Computed values

formula & symmetry & case & experiment & functional & remark & computed band gap [eV] \\
\hline
15R-SiC & R3m & under +0.75% shear between [11-20] and [1-100] & unstrained SiC (15R, R3m): band gap 3.0 eV (indirect) & r2SCAN & - & 2.27 \\
naquite (FeSi) & - & -4.5% biaxial (110) strain at constant perpendicular cell length & unstrained FeSi (B20 cubic chiral, P213): band gap 0.06 eV (single crystal, electrical resistivity) & HSE06 & - & 1.42 \\
MgSnSSe & P6$_{3}$mc & - & - & DD-RSH-CAM & - & 1.87 \\
Ca$_{2}$ZrS$_{2}$Se$_{2}$ & I4/mmm & 3 GPa & - & HSE06 & - & 0.41 \\
PdIrNi2Ge2 & P-6m2 & - & - & MS-B86bl & - & 0.00 \\
YCo$_{2}$In & P6$_{3}$/mmc & - & - & r2SCAN & - & 0.00 \\
IrPt$_{5}$ & C2/m & 8 GPa & - & HSE06 & - & 0.00 \\
Hg$_{2}$Cd$_{3}$Te$_{5}$ & R3m & +2% biaxial (11-20) strain at constant perpendicular cell length & - & r2SCAN & doubtful: the gap is so narrow that the bands may be crossed or inverted & 0.14 \\
C$_{12}$H$_{14}$Cl$_{4}$N$_{4}$O$_{2}$Pt & P-1 & - & - & MVS & - & 1.93 \\
Rb$_{3}$ErV$_{2}$O$_{8}$ & P-3m1 & - & - & HSE06 & not the ground state & 4.98 \\
NiAg$_{2}$Sn$_{4}$ & C2/m & - & - & PBEsol & - & 0.00 \\
KRbCd$_{2}$Ir$_{2}$Cl$_{12}$ & C2 & - & - & HSE06 & - & 3.81 \\
C$_{6}$H$_{4}$BrNO & P2$_{1}$ & 1 GPa & - & rVV10 & - & 0.60 \\
TiW3Si2C6 & P3m1 & - & - & r2SCAN & - & 0.00 \\
LuTaO4 & I41/a & - & - & HSE06 & - & 6.04 \\
In$_{3}$Al$_{2}$B$_{2}$N$_{7}$ & I4mm & 3 GPa & - & v2-sregTM & - & 0.00 \\
Ag$_{5}$Te$_{2}$Se & C2/c & +2.4% biaxial (001) strain at constant perpendicular cell length & - & PBEsol & - & 0.00 \\
D022 VPt$_{3}$ & - & (100) biaxial strain, ε = +1.5% & - & PBEsol & - & 0.00 \\
Nb2Co3Zn2 & R-3m & spins ferromagnetic & - & r2SCAN & - & 0.00 \\
SrBa$_{2}$As$_{2}$ & P-3m1 & - & - & PBEsol & - & 0.29 \\
La2Ni4Sb2CN & C2/m & +0.75% uniaxial strain along [010] & - & HSE06 & - & 0.00 \\
BaSrCd$_{4}$O$_{6}$ & C2/m & keeping the BaSrCa$_{4}$O$_{6}$ lattice & - & PBEsol & - & 0.70 \\
Ba$_{3}$Sr$_{2}$CaPd$_{3}$Ag$_{3}$ & C2 & (100) biaxial strain, ε = +1% & - & HSE06 & - & 0.00 \\
Sc$_{2}$TeS & R-3m & - & - & PBEsol & - & 0.00 \\
TiMo$_{3}$As$_{8}$ & Pm & - & - & MS2 & - & 0.00 \\
K$_{3}$Tl$_{3}$H$_{4}$F$_{2}$ & C2 & - & - & HSE12s & - & 0.24 \\
C$_{2}$H$_{8}$ClNOPb & P-1 & - & - & HSE06+D3(BJ) & - & 3.47 \\
SnTiSe$_{4}$ & P-42c & - & - & HSE06 & doubtful & 0.42 \\
ZrB$_{12}$ & Fm-3m & (111) biaxial strain, ε = +1.2% & unstrained ZrB12 (Fm-3m): band gap 0 eV (a metal, no gap) & HSE06 & - & 0.00 \\
C$_{10}$H$_{12}$As$_{2}$O$_{4}$ & P-1 & - & - & MGGAC & - & 4.45 \\
GeSi$_{7}$ & R-3m & (0001) biaxial strain, ε = +0.8% & - & vdW-DF3-opt2 & - & 0.00 \\
YAgTe$_{2}$ & C2/m & - & - & TASK & - & 1.85 \\